Formula	Space group	Case	Functional	Remark	Maximum zone-center phonon frequency (no LO-TO splitting) [1/cm]	measured
stannite Cu2HgGeTe4	I-42m	-	DFT-PBEsol	without LO-TO splitting	222	-
orthorhombic KTlS3	Cmc2_1	shear strain of +3.38% between the [001] and [010] directions	DFT-PBEsol	without LO-TO splitting	442	-
Ba3SrCa2S6	Cm	-	DFT-PBEsol	without LO-TO splitting	275	-
HfVSe4	P2/m	-	rVV10	without LO-TO splitting	239	-
GaAl2Sb3	Imm2	-	DFT-r2SCAN	without LO-TO splitting	316	-
tetragonal RuRh2Pt	P4/mmm	-	MACE-MPA-0 (machine-learned potential)	without LO-TO splitting	197	-
cubic ZrN	-	shear strain of +2.25% between the [001] and [110] directions	DFT-PBEsol	without LO-TO splitting	502	-
trigonal HfMoSe3Te	P3m1	-	r2SCAN+rVV10	without LO-TO splitting	329	-
h-BN	P6_3/mmc	-	rev-vdW-DF2	doubtful: the differences between the cells may be largely numerical noise or rounding; without LO-TO splitting	1353	highest zone-centre phonon 1366 cm⁻¹ (hexagonal, AA' stacking, Raman spectroscopy)
rhombohedral YAl3O6	R3	+0.75% [0001] uniaxial strain	DFT-r2SCAN	without LO-TO splitting	761	-
tetragonal LaPdMnGe2	I-4m2	at a pressure of 5 GPa	DFT-PBEsol	without LO-TO splitting	249	-
rhombohedral Mg4SnSSe4	R3m	-	DFT-PBEsol	without LO-TO splitting	321	-
tetragonal Ta2ZrVN4	P4mm	-	MACE-MPA-0 (machine-learned potential)	not the ground state; without LO-TO splitting	537	-
orthorhombic HfTaAl2	Cmmm	lattice parameters set to TiTaAl2 values	DFT-HSE06	without LO-TO splitting	361	-
wurtzite AlSb	P63mc	-2.25% biaxial strain in the (0001) plane	DFT-PBEsol	without LO-TO splitting	329	unstrained AlSb (F-43m): highest zone-centre phonon 319 cm⁻¹ (infrared reststrahlen reflectivity)
monoclinic HfO2	P2_1/c	at a pressure of 2 GPa	DFT-PBEsol	without LO-TO splitting	773	HfO2 (monoclinic, P21/c) at ambient pressure: highest zone-centre phonon 774 cm⁻¹ (highest Raman-active mode, Raman spectroscopy)
orthorhombic CaCdCu4O6	Pmm2	under biaxial strain of +1.5% in the (100) plane	DFT-r2SCAN	without LO-TO splitting	603	-
tetragonal AgAlSe2	P-4m2	under biaxial strain of -0.75% in the (001) plane	DFT-r2SCAN	without LO-TO splitting	402	-
half-Heusler ZrPdSn	-	-	DFT-r2SCAN	without LO-TO splitting	196	-
cubic Hf3TiRh4As4	P-43m	-	AM05	without LO-TO splitting	260	-
monoclinic Hg2CdSeTe2	Cm	-	DFT-r2SCAN	without LO-TO splitting	174	-
Cs2AuBr	Fm-3m	-	vdW-DF3-opt2	without LO-TO splitting	77	-
In7N3Sb4	R3	-	DFT-r2SCAN	without LO-TO splitting	475	-
AlNiCu	Imma	-	PET-OMat-S (machine-learned potential)	without LO-TO splitting	409	-
orthorhombic CsAuZnSe2	Cmme	-	DFT-PBEsol	without LO-TO splitting	230	-
orthorhombic Ta2Ti2Ir3Rh	Fmmm	-	DFT-HSE06	without LO-TO splitting	273	-
cubic MnV4W	F-43m	-	DFT-r2SCAN	without LO-TO splitting	427	-
hexagonal TiTe2	P6_3mc	ε_biax = +4.5% in the (0001) plane, all other strains zero	r2SCAN+D3(BJ)	without LO-TO splitting	251	-
orthorhombic Ca2PdNiZn	Imm2	at a pressure of 5 GPa	DFT-r2SCAN	without LO-TO splitting	237	-
rhombohedral Sc2SeO	R-3m	-	SOGGA	without LO-TO splitting	396	-
SnS2	Pnnm	-	DFT-PBEsol	without LO-TO splitting	385	SnS2 (P-3m1): highest zone-centre phonon 339 cm⁻¹ (single crystal, room-temperature far-infrared reflectivity)
rhombohedral Ba2Rh2Zn	R-3m	-	SevenNet-0 (machine-learned potential)	doubtful: it relaxed to a cell whose proportions differ from the given one's by over 8%; without LO-TO splitting	220	-